Computed values

Ti3Sn (space group No. 221), uniaxially strained by -1.5% along [001]
functional: PBEsol
V/N: 17.3 A^3/atom

hexagonal cadmium telluride
functional: PBE
lowest optical phonon frequency at Γ (imaginary shown as negative): 28.39 1/cm

Pb2TiSnO6 (space group No. 225), uniaxially strained by +3% along [001], zero transverse strain
functional: PBE
strain energy per atom: 8.528 meV atom⁻¹
σ_uniaxial (tensile > 0): 6.693 GPa

Fe3PdPt3Ni5 (space group No. 47)
functional: PBEsol
mass density: 12.95 g/cc
average nearest-neighbor distance: 2.515 angstrom
a: 3.688 angstrom
lattice constant b: 3.702 angstrom
c lattice constant: 10.83 angstrom
⟨d⟩ from the Pd site to its 12 NNs: 2.698 angstrom

ZnNi3O4 (space group R-3m)
functional: PBEsol+U
magnetic moment: 0.00 μB per atom

Cs3Ni2F9 (space group No. 194)
functional: PBE+U
a: 6.365 angstrom
c lattice constant: 15.12 angstrom

InScN2 (space group No. 123)
functional: revPBE
V/N: 12.6 A^3/atom

Cu2Se (space group Pn-3m)
functional: PBE+U
electron effective mass: 0.27 m₀

FeCo2Ni (space group Cmmm), -1.5% biaxial strain in the (001) plane, other dimensions held
functional: EAM (force field)
strain energy per atom: 6.026 meV atom⁻¹
average in-plane stress (tensile positive): -6.233 GPa

KLaHf2O6 (space group No. 38)
functional: PBEsol
V/N: 13.6 A^3/atom

NbWSi4 (space group No. 22)
functional: PET-OMat-S (machine-learned potential)
lowest optical phonon frequency at Γ (imaginary shown as negative): 166.3 1/cm

VMnZn6 (space group No. 123), -0.8% (001) biaxial strain
functional: MACE-MPA-0 (machine-learned potential)
V/N: 14.1 A^3/atom

Mg4GeSiO8 (space group F-43m)
functional: SCAN
V/N: 9.6 A^3/atom

Cs2MnS2 (space group No. 72)
functional: LDA
electron effective mass: 5.66 m₀

ScGaN2 (space group No. 166)
functional: PBEsol
a: 3.109 angstrom
c lattice constant: 14.77 angstrom
mass density: 5.749 g/cc
average nearest-neighbor distance: 2.163 angstrom
shortest bond length from Ga to its first coordination sphere: 2.150 angstrom
maximum first-shell Ga–neighbour separation r_max: 2.150 angstrom

Cs2PbGeO4 (space group No. 5)
functional: r2SCAN
remark: doubtful
direction-averaged hole mass mh (harmonic mean): 4.052 m₀

Hg4SeTe3 (space group No. 215), uniaxially strained by -3.6% along [111], zero transverse strain
functional: SevenNet-0+D3(BJ) (machine-learned potential)
strain energy per atom: -4.598 meV atom⁻¹
σ_uniaxial (tensile > 0): -0.949 GPa

B2 nickel monoaluminide, [110]–[001] shear strain: +3%
functional: PBE
N(E) within ~0.2 eV of EF: 0.416 states/eV per atom
average vF: 7.267 10⁵ m/s
strain energy per atom: 4.014 meV atom⁻¹
shear stress: 3.638 GPa

cubic ruthenium(VIII) oxide, -2.4% (111) biaxial strain
functional: rev-vdW-DF2
strain energy per atom: 2.315 meV atom⁻¹
average in-plane stress (tensile positive): -0.745 GPa

Ti3Ir3GeSi2 (space group No. 174), -2% (0001) biaxial strain
functional: PBE
N(E) within ~0.2 eV of EF: 0.619 states/eV per atom

ZrSi2O6 (space group C222), at 1.5 GPa
functional: r2SCAN
a: 5.142 angstrom
lattice constant b: 9.842 angstrom
c lattice constant: 5.973 angstrom
mass density: 2.674 g/cc
average nearest-neighbor distance: 1.647 angstrom
shortest bond length from O to its first coordination sphere: 1.607 angstrom

GaAlO3 (space group No. 155)
functional: PBEsol
V/N: 9.1 A^3/atom

h-TiAl2, -0.75% (001) biaxial strain
functional: r2SCAN
N(E) within ~0.2 eV of EF: 0.380 states/eV per atom

hcp niobium metal
functional: PBE
V/N: 18.6 A^3/atom
measured: Nb (Im-3m): volume 17.98 Å³/atom (diffraction)